First-principles data

r2SCAN gives chalcopyrite ZnSiN2 (biaxially strained by -0.5% in the (001) plane) a cell volume per atom of 10.2 Å³ per atom.

r2SCAN0 predicts that orthorhombic LaInO3 (uniaxial strain ∥ [100]: -2.25%) has a cell volume per atom of 13.7 Å³ per atom. As measured, unstrained LaInO3 (Pnma) has a volume of 13.97 Å³/atom (295 K, diffraction).

HSE06+D3(BJ) gives ZrS2 (R-3m) a cell volume per atom of 21.9 Å³ per atom.

r2SCAN predicts that Mg2SeTe (R-3m) has a cell volume per atom of 23.3 Å³ per atom.

HSE06 predicts that LiLuSTe (P3m1) has a cell volume per atom of 25.6 Å³ per atom.

r2SCAN predicts that TiGaTa2C4 (P2/m) has a cell volume per atom of 10.8 Å³ per atom.

LDA gives CuGaSe2 (P3m1) a cell volume per atom of 21.0 Å³ per atom. Experimentally, CuGaSe2 (I-42d) has a volume of 21.76 Å³/atom (293 K, diffraction).

vdW-DF-cx gives ZnSiO3 (Amm2) a cell volume per atom of 12.9 Å³ per atom. Measurements on ZnSiO3 (C2/c) find a volume of 11.05 Å³/atom (diffraction).

MACE-MPA-0 (machine-learned potential) predicts that Cs2AuAs (Cmcm) (at 6 gigapascals) has a cell volume per atom of 30.5 Å³ per atom.

LDA predicts that Ni2AuCd (P4/mmm) has a cell volume per atom of 13.6 Å³ per atom.

PBEsol gives HfV2Mn3 (P4/mmm) a cell volume per atom of 12.6 Å³ per atom.

PBEsol gives NiCuAg3 (Cm) a cell volume per atom of 14.3 Å³ per atom.